{"compound": "ZnFe3", "space_group": "Fm-3m", "system": "at 5 GPa", "method": "LDA", "magnetic moment [Bohr magnetons per atom]": 1.6}
{"compound": "ordered MnSe0.25Te0.75", "space_group": "P4mm", "method": "optB88-vdW", "remark": "not the ground state", "magnetic moment [Bohr magnetons per atom]": 0.8}
{"compound": "MoYSe3", "space_group": "P3m1", "system": "+3.6% (0001) biaxial strain", "method": "LDA", "magnetic moment [Bohr magnetons per atom]": 0.2}
{"compound": "ordered MnSe0.5Te0.5", "space_group": "P2/m", "system": "uniaxial [001] strain of -1.5%", "method": "r2SCAN", "magnetic moment [Bohr magnetons per atom]": 0.0}
{"compound": "MnLi2N2", "space_group": "P-3m1", "system": "uniaxial [1-100] strain of +0.75%", "method": "PBEsol", "magnetic moment [Bohr magnetons per atom]": 0.6}
{"compound": "ordered Ta0.5Nb0.5TiO4", "space_group": "Pmmm", "method": "r2SCAN", "magnetic moment [Bohr magnetons per atom]": 0.1}
{"compound": "B2 FeV", "method": "PBE", "magnetic moment [Bohr magnetons per atom]": 0.4, "observed": "net moment 0.41 μB/atom (roughly)"}
{"compound": "perovskite CrYO3", "system": "+3% (001) biaxial strain, out-of-plane dimension fixed", "method": "PBEsol", "remark": "not the ground state", "magnetic moment [Bohr magnetons per atom]": 0.6}
{"compound": "KCrS2", "space_group": "R-3m", "method": "PBEsol+U", "magnetic moment [Bohr magnetons per atom]": 0.8}
{"compound": "MnTe", "space_group": "P63/mmc", "system": "-1% (0001) biaxial strain", "method": "AM05", "magnetic moment [Bohr magnetons per atom]": 0.0}
{"compound": "AlFeO3", "space_group": "R32", "system": "at 4 GPa", "method": "r2SCAN", "magnetic moment [Bohr magnetons per atom]": 0.0, "observed": "AlFeO3 (orthorhombic, Pna21) at ambient pressure: saturation moment per atom 0.08 μB (powder, approximate, spontaneous magnetization per Fe)"}
{"compound": "RuCr2BC", "space_group": "Pnnm", "method": "PBE", "magnetic moment [Bohr magnetons per atom]": 0.0}
{"compound": "NiCo2Fe", "space_group": "P4/mmm", "method": "PBE", "magnetic moment [Bohr magnetons per atom]": 1.6}
{"compound": "VWS4", "space_group": "P-6m2", "method": "r²SCAN+rVV10", "magnetic moment [Bohr magnetons per atom]": 0.2}
{"compound": "CoRh6Mn", "space_group": "P-6m2", "system": "-3.6% axial strain along [1-100] at fixed cross-section", "method": "PBE", "magnetic moment [Bohr magnetons per atom]": 0.0}
{"compound": "CrTiPSb", "space_group": "P3m1", "system": "at 2 GPa", "method": "PBEsol", "magnetic moment [Bohr magnetons per atom]": 0.6}
{"compound": "SbVSe4", "space_group": "P-6m2", "system": "+2% (0001) biaxial strain, out-of-plane dimension fixed", "method": "LDA", "magnetic moment [Bohr magnetons per atom]": 0.1}
{"compound": "GaCoCu2", "space_group": "Fm-3m", "method": "r2SCAN", "magnetic moment [Bohr magnetons per atom]": 0.3}
{"compound": "CoMgO3", "space_group": "R-3", "method": "AM05", "magnetic moment [Bohr magnetons per atom]": 0.2}
{"compound": "Mn2In2O7", "space_group": "Fd-3m", "system": "antiferromagnetic order between adjacent (001) planes", "method": "LDA+U", "magnetic moment [Bohr magnetons per atom]": 0.0}
{"compound": "CrNbN2", "space_group": "P4/mmm", "method": "r2SCAN", "magnetic moment [Bohr magnetons per atom]": 0.6}
{"compound": "AlCdCoRu", "space_group": "P4mm", "method": "PBE", "magnetic moment [Bohr magnetons per atom]": 0.3}
{"compound": "Cu2NiCo", "space_group": "Pmmm", "method": "PBEsol", "magnetic moment [Bohr magnetons per atom]": 0.5}
{"compound": "Cu3Au-type Ni3Mn", "method": "MS2", "magnetic moment [Bohr magnetons per atom]": 1.4, "observed": "saturation moment per atom 1.02 μB (Cu3Au type (L1_2))"}
{"compound": "Ru2Sr3O7", "space_group": "I4/mmm", "system": "uniaxial [100] strain of +2%", "method": "PBE", "magnetic moment [Bohr magnetons per atom]": 0.3}
{"compound": "ordered Ca0.5Sr0.5RuO3", "space_group": "Imm2", "method": "PBE", "magnetic moment [Bohr magnetons per atom]": 0.4}
{"compound": "hcp Ni", "space_group": "P63/mmc", "method": "revPBE", "remark": "doubtful", "magnetic moment [Bohr magnetons per atom]": 0.6, "observed": "Ni (Fm-3m): saturation moment per atom 0.62 μB (experimental value quoted from the CRC Handbook)"}
{"compound": "SnNiO3", "space_group": "R-3", "method": "PBE", "magnetic moment [Bohr magnetons per atom]": 0.4}
{"compound": "CrMo3N4", "space_group": "C2/m", "system": "at 10 GPa", "method": "LDA", "magnetic moment [Bohr magnetons per atom]": 0.0}
{"compound": "rock-salt CrN", "space_group": "Fm-3m", "method": "PBEsol", "remark": "not the ground state", "magnetic moment [Bohr magnetons per atom]": 0.9}
{"compound": "Heusler Co2MnSi", "space_group": "Fm-3m", "method": "r2SCAN", "magnetic moment [Bohr magnetons per atom]": 1.3, "observed": "saturation moment per atom 1.225 μB"}
{"compound": "Rb2Fe2O3F2", "space_group": "C2/m", "method": "r2SCAN", "magnetic moment [Bohr magnetons per atom]": 0.0}